TiMoN2 in R-3m | MACE-MPA-0 (machine-learned potential) | volume 9.9 Å³/atom
trigonal RuV2 in No. 164 | MACE-MPA-0 (machine-learned potential) | volume 13.5 Å³/atom
tetragonal PdPtRuSi3 in No. 99 | MACE-MPA-0 (machine-learned potential) (remark: doubtful: it relaxed to a cell whose proportions differ from the given one's by over 8%; without LO-TO splitting) | highest zone-center phonon frequency 345 cm-1
orthorhombic Cu2GeS2Te in No. 44 | GW (G₀W₀@HSE06) | theoretical smallest direct gap 1.113 eV
BaMgZn2 in R3m, -1% uniaxial strain along [0001] | r2SCAN+SOC | density of states within about 0.2 eV of the Fermi level 0.693 states/eV per atom | mean Fermi velocity 4.083 10⁵ m/s | energy relative to the unstrained cell 0.402 meV/atom | uniaxial stress, positive in tension -0.479 GPa
tetragonal Al4Nb2Lu in No. 139, (001) biaxial strain, ε_∥ = +3%, ε_⊥ = 0 | vdW-DF2 | density of states within about 0.2 eV of the Fermi level 0.544 states/eV per atom | energy relative to the unstrained cell 26.10 meV/atom | mean in-plane stress, positive in tension 6.811 GPa
chalcopyrite InCuTe2, -2.25% [001] uniaxial strain, lateral dimensions fixed | PBEsol (remark: doubtful: the gap is so narrow that the bands may be crossed or inverted) | theoretical smallest direct gap 0.110 eV; vs expt.: unstrained InCuTe2 (I-42d): band gap 1.06 eV
YAlSi2 in P-3m1 | r2SCAN | density of states within about 0.2 eV of the Fermi level 0.263 states/eV per atom
tetragonal MoHf4CN4 in No. 107 | r2SCAN | theoretical band gap 0.00 eV
tetragonal Ba4SbTe2I in No. 139 | PBEsol | elastic constant C13 7.51 GPa | elastic constant C33 62.91 GPa | elastic constant C44 9.49 GPa | Poisson's ratio (Hill average) 0.263 | longitudinal speed of sound in a polycrystal 3.113 km/s | transverse speed of sound in a polycrystal 1.765 km/s
InAl3N2P2 in P3m1 | PET-OMat-S (machine-learned potential) | bulk modulus 95 GPa
rhombohedral TaLi7O6 in No. 146, (10-10) biaxial strain, ε = +0.5% | r2SCAN-L | hole mass (harmonic mean over directions) 1.270 m_e
W2S3Se in R3m, -3.6% biaxial strain in the (0001) plane, other dimensions held | DD-r2SCANH+SOC | theoretical smallest direct gap 2.365 eV
hexagonal Zn4ScHf in No. 186 | PBEsol | density of states within about 0.4 eV of the Fermi level 0.882 states/eV per atom | shear modulus (Hill average) 64.38 GPa | Young's modulus (Hill average) 161.2 GPa | elastic constant C11 194.5 GPa | elastic constant C12 70.77 GPa | elastic constant C13 60.87 GPa
pyrite-type TiO2 in Pa-3 | HSE06 | onset of strong absorption (10 per μm) 3.646 eV | reflectance at 589 nm 22.95 % | refractive index at 589 nm 2.839 | extinction coefficient at 589 nm 0.000 | refractive index at 193 nm 1.998 | extinction coefficient at 193 nm 1.210; vs expt.: TiO2 (anatase, I41/amd): refractive index 2.52
monoclinic AlInCu2O4 in No. 10, P = 1.5 GPa | PBEsol | volume 11.6 Å³/atom